Simulation summary

orthorhombic Hf3NbO8 (Cmmm, no. 65), +3% uniaxial strain along [010] by GGA-PBEsol => average volume per atom 10.7 Å3/atom
NiAs-type MgS (P63/mmc, no. 194) by HSE => average volume per atom 17.6 Å3/atom; vs expt.: MgS (Fm-3m): volume 17.61 Å³/atom (diffraction)
triclinic AlS2 (P-1, no. 2) by DFT-LDA (remark: doubtful: it relaxed to a cell whose proportions differ from the given one's by over 8%) => average volume per atom 20.5 Å3/atom
tetragonal Sc5Ag4Li (P4/mmm, no. 123) by MACE-MPA-0 (machine-learned potential) => average volume per atom 20.5 Å3/atom